DFT results

Formula	Symmetry	Case	Method	Remark	Result	experiment
PtSeTe	P3m1	+2.4% uniaxial strain along [11-20], other dimensions held	DFT (PBE)	-	density of electronic states g(E) within roughly 0.2 eV on either side of the Fermi level 0.314 states/eV per atom; E$_{strained}$ − E$_{unstrained}$ 5.932 meV/atom; uniaxial stress (tension positive) 3.220 GPa	-
Cu$_{3}$MnSb$_{2}$	P4mm	-	DFT (PBE)	-	density of electronic states g(E) within roughly 0.2 eV on either side of the Fermi level 0.403 states/eV per atom; spin polarization around the Fermi energy -16.91 %; largest local magnetic moment (spin contribution) 3.631 μ_B	-
WReSSe$_{3}$	-	atomically thin sheet, biaxial in-plane strain ε = +3%	DFT (r2SCAN)	-	density of electronic states g(E) within roughly 0.2 eV on either side of the Fermi level 0.519 states/eV per atom	-
body-centered cubic Co	-	-	DFT (PBEsol)	-	density of electronic states g(E) within roughly 0.2 eV on either side of the Fermi level 1.493 states/eV per atom; average Fermi velocity 3.154 10⁵ m/s; spin polarization around the Fermi energy -80.85 %; largest local magnetic moment (spin contribution) 1.708 μ_B	Co (Im-3m): ordered moment = 1.7 μB (film, for Co)
TaWS$_{4}$	-	atomically thin sheet, uniaxial Δa/a$_{0}$ = +4.5%, with a the shortest lattice vector	PW91	-	density of electronic states g(E) within roughly 0.2 eV on either side of the Fermi level 0.390 states/eV per atom	-
ScNbGe$_{2}$	Pmn2$_{1}$	-	DFT (PBEsol)	doubtful	density of electronic states g(E) within roughly 0.2 eV on either side of the Fermi level 0.268 states/eV per atom	-
CsCl-type HfRu	-	-	RPBE	-	density of electronic states g(E) within roughly 0.2 eV on either side of the Fermi level 0.235 states/eV per atom; average Fermi velocity 6.592 10⁵ m/s	-
LiFeP	P4/nmm	-	TPSS	-	density of electronic states g(E) within roughly 0.2 eV on either side of the Fermi level 0.512 states/eV per atom	-
YHfCoNi	Pmc2$_{1}$	+2.4% uniaxial deformation along [100], cell otherwise fixed	DFT (PBE)	-	density of electronic states g(E) within roughly 0.2 eV on either side of the Fermi level 0.778 states/eV per atom; E$_{strained}$ − E$_{unstrained}$ 3.784 meV/atom; uniaxial stress (tension positive) 3.331 GPa	-
BiFeO$_{3}$	R3c	(0001)-plane biaxial strain: +1%	DFT (PBE)	not the ground state	density of electronic states g(E) within roughly 0.2 eV on either side of the Fermi level 0.549 states/eV per atom; spin polarization around the Fermi energy -52.37 %; largest local magnetic moment (spin contribution) 3.503 μ_B	unstrained BiFeO3 (R3c): ordered moment = 3.8 μB (for Fe, approximate)
Ni$_{4}$HCl	P-1	keeping the V$_{4}$HCl lattice	DFT (PBEsol)	-	density of electronic states g(E) within roughly 0.2 eV on either side of the Fermi level 1.340 states/eV per atom; spin polarization around the Fermi energy -74.09 %; largest local magnetic moment (spin contribution) 0.724 μ_B	-
MnFe$_{3}$	P4/mmm	-	DFT (PBEsol)	-	density of electronic states g(E) within roughly 0.2 eV on either side of the Fermi level 1.036 states/eV per atom; average Fermi velocity 2.418 10⁵ m/s; spin polarization around the Fermi energy 41.88 %; largest local magnetic moment (spin contribution) 2.251 μ_B	-